Within RPBE, chalcostibite copper antimony disulphide [Pnma, #62] (remark: the highest polar mode's) is found to have a TO phonon at Γ of 311 cm⁻¹. Experimentally, Cs2AgBiBr6 (Fm-3m) has a Young's modulus of 22.6 GPa, a C11 of 44.52 GPa (single crystal, inelastic X-ray scattering) and a C12 of 19.4 GPa (single crystal, 293 K, Brillouin light scattering). Within LAK, Cs2AgBiBr6 [Fm-3m] is found to have an isotropic shear modulus of 8.76 GPa, an isotropic Young's modulus of 23.5 GPa, an isotropic Poisson's ratio of 0.342, an elastic constant C11 of 42.1 GPa, an elastic constant C12 of 16.2 GPa and an elastic constant C13 of 16.2 GPa.